DFT results

Ti4NiZn (P4/mmm) by PET-OMat-S (machine-learned potential) → incompressibility 117 GPa
WO3 (P-421m) by r2SCAN → mean atomic volume 13.9 A^3/atom; vs measured: WO3 (P21/c): volume 13.24 Å³/atom (diffraction)
CuAu-ordered Ga0.5Al0.5N, +3.38% shear strain between [100] and [001] by PBEsol → elastic strain energy 6.337 meV per atom, tangential stress 5.510 GPa
KSnS3 (P-1), -3% biaxial strain in the (001) plane by r2SCAN → lattice parameter a 6.441 Å, lattice parameter b 6.497 Å, lattice constant c 7.796 Å, density ρ 3.112 g/cm3, mean nearest-neighbour (NN) spacing 2.522 Å, shortest S nearest-neighbour distance 2.092 Å
Ba2CaWO6 (C2/m), -1% uniaxial strain along [001] by DD-r²SCANH → computed smallest valence-to-conduction band gap at the same k-point 5.296 eV; vs measured: unstrained Ba2CaWO6 (I4/m): optical gap 3.6 eV (at room temperature, from the onset of optical absorption)
AuCuAl2Se4 (I-4) by PBEsol → computed energy band gap 0.53 eV
LaAuO2 (R-3m) by HSE06 → computed energy band gap 3.70 eV
ordered Mg0.5Cd0.5Se0.5Te0.5 (R3m), at 4 GPa by r2SCAN → lattice parameter a 4.316 Å, lattice constant c 21.15 Å, density ρ 5.012 g/cm3, mean nearest-neighbour (NN) spacing 2.615 Å, shortest Mg nearest-neighbour distance 2.564 Å, maximum distance from Mg to its first-shell neighbors 2.726 Å
Cu3Au-type Mn3Ge, -1% biaxial strain in the (001) plane by LAK (remark: doubtful) → mean atomic volume 15.8 A^3/atom
SrO2 (Immm) by LDA → computed energy band gap 2.03 eV
NbPt (Pmma) by SG4 → lowest ω_opt(Γ) (< 0 if imaginary) 92.95 cm-1
ordered Ba0.5Sr0.5CuSb (Imm2) by HISS → enthalpy of mixing ΔH_mix from the P63/mmc end members BaCuSb and SrCuSb 8.840 meV per atom
InGa2N3 (Imm2) by HSE06 → computed energy band gap 1.90 eV
ZrPd2Ga (Fm-3m) by PET-OMAD-S (machine-learned potential) → ΔHf -0.75 eV per atom
ZrRu2Si (Fm-3m) by BLYP → mean atomic volume 15.8 A^3/atom
La2GaTe (R-3m) by vdW-DF3-opt1 → mean atomic volume 31.6 A^3/atom